We ran PBE+D3(BJ) on ordered PtS0.4Se1.6 (space group P-3m1, #164) and found that its density of states within about 0.4 eV of the Fermi level is 0.252 states/eV per atom.
We ran vdW-DF-C09 on a neutral Si vacancy (next to 6 Ir and 3 Ti) in Ti3Ir3GeSi2 (space group P3) (27-atom cell) and found that its density of states within about 0.4 eV of the Fermi level is 0.573 states/eV per atom.
We ran DFT (PBEsol) on a neutral H interstitial defect (H_{i}) in NbTaHfC3 (space group P3m1, #156) (24-atom supercell) and found that its density of states within about 0.4 eV of the Fermi level is 0.279 states/eV per atom.
Experimentally, Co0.75Mn0.25 (alloy, Fm-3m) has an ordered moment of 0.6 μB (for Co, average moment). When Co3Mn (space group Pm-3m, #221) is calculated with DFT (PBE) (remark: doubtful: the run may have ended in a false, metastable or unconverged electronic or spin state), the density of states within about 0.4 eV of the Fermi level is 1.883 states/eV per atom, the largest spin moment on one atom is 0.009 μB and the energy of mixing from Mn and Co in the Fm-3m structure is 131.4 meV/atom.
We ran DFT (PBEsol) on a neutral H interstitial defect (H_{i}) in Si2CGe (space group P3m1, #156) (36-atom supercell) and found that its density of states within about 0.4 eV of the Fermi level is 0.191 states/eV per atom.
We ran WC on alpha-Bi (remark: doubtful) and found that its density of states within about 0.4 eV of the Fermi level is 0.208 states/eV per atom.
We ran DFT (PBEsol) on C49 HfGe2 and found that its density of states within about 0.4 eV of the Fermi level is 0.295 states/eV per atom.
When Ga substituting for Ge (next to 5 Si, 2 Ta and 3 W) in TaWGe2Si2 (space group Amm2) (1 in 12) is calculated with DFT (LDA), the density of states within about 0.4 eV of the Fermi level is 0.282 states/eV per atom.